Simulation summary

DFT (r2SCAN) gives SrGaScS4 (strontium gallium scandium sulfide) (P4/nbm, tetragonal) a static relative permittivity of 10.

DFT (PBEsol) predicts that Al2As2InP (Imm2, orthorhombic) (at 0.5 GPa) has a calculated electronic band gap of 1.4 eV.

r2SCAN+rVV10 predicts that Ag2WS4 (I-42m) (+3% uniaxial strain along [100]) (remark: without LO-TO splitting) has a maximum zone-center phonon frequency (no LO-TO splitting) of 453 1/cm.

hybrid DFT (HSE06) predicts that RbNaPdC2 (rubidium sodium palladium carbide) (P3m1, trigonal) has a calculated electronic band gap of 2.1 eV.

r2SCAN+D3(BJ) predicts that In2Ga2S3Se (P3m1) (at 4.5 GPa) has a lowest optical phonon frequency at Γ (imaginary shown as negative) of 32.85 1/cm.

HSEsol gives S2Se4Sn2Zr (P3m1, trigonal) (+2.4% uniaxial strain along [0001]) a calculated minimum direct energy gap of 1.565 eV.

MACE-MPA-0 (machine-learned potential) gives CdSe3TeZn3 (Pm, monoclinic) an incompressibility of 48 GPa.

DFT-LDA gives intermetallic ZrIrLiAl (F-43m, cubic) (on the lattice of ZrIrCuAl) a DOS near E_F (about ±0.2 eV) of 0.907 states/eV per atom and a Fermi velocity averaged over the Fermi surface of 2.586 10⁵ m/s.

hybrid DFT (HSE06) predicts that CoRuPd2Si2 (cobalt ruthenium palladium silicide) (P-4m2, tetragonal) has a net magnetic moment μ of 0.4 μB/atom.

PET-OMAD-S (machine-learned potential) predicts that SeTe3Zn4 (Amm2, orthorhombic) has a cell volume per atom of 27 A^3/atom.

Experiment gives NOTa (C2/m) a volume of 13.51 Å³/atom (diffraction). r2SCAN+D3(BJ)-ATM predicts that gamma-NOTa has a cell volume per atom of 13 A^3/atom.

DFT (PBEsol) predicts that FePdNi2B2 (iron palladium nickel boride) (Fmm2, orthorhombic) (remark: not the ground state) has a net magnetic moment μ of 0.3 μB/atom.